DFT results

monoclinic AlGaO3 (space group No. 12) / LDA / computed smallest direct gap 3.433 eV [observed: AlGaO3 (alloy, R-3c): band gap = 6.45 eV (film, XPS energy-loss onset)]
GaNO4 (space group I-4), (100) surface, 4.5 Å film / PBEsol / computed smallest direct gap 3.248 eV
Sr3CaSi8 (space group R32), neutral Si vacancy (site 2 of 2), 24-atom cell, from the pure elements / SCAN (remark: doubtful: it includes the strain energy of another functional's geometry) / defect formation energy 1.1 eV
tetragonal AsNaZn (100) surface (space group No. 129), 10.3 Å film / PBE+D3(BJ) / ionization potential (IP) 3.7 eV
rhombohedral CoOPdSe (space group No. 160) / PET-MAD-S 1.6 (machine-learned potential) / G_VRH 45.83 GPa / E_Hill 124.1 GPa / single-crystal elastic constant C11 180.8 GPa / single-crystal elastic constant C12 94.61 GPa / single-crystal elastic constant C13 92.86 GPa / single-crystal elastic constant C33 441.7 GPa
Sb4SeS5 (space group Cm) / PBE+D3(BJ) / mean layer spacing 9.120 Å
orthorhombic ordered Ta0.5Nb0.5C (space group No. 51), substitutional Pb impurity at the Nb site (PbNb), 1 in 8 / PBEsol / ΔE_sub 7.9 eV
rhombohedral ordered PbS0.5Se0.5 (11-20) surface (space group No. 166), 8.5 Å film / PBE / ionization potential (IP) 4.6 eV